Simulation summary

## LiMgVO4 in Cmcm
hybrid DFT (HSE06) results
calculated band gap: 5.0 eV
measured: band gap = 3.43 eV (powder, UV-Vis diffuse reflectance)

## holmium lithium fluoride (LiHoF4) in P2/m
r2SCAN+rVV10 results
remark: 4f levels left out
calculated band gap: 8.0 eV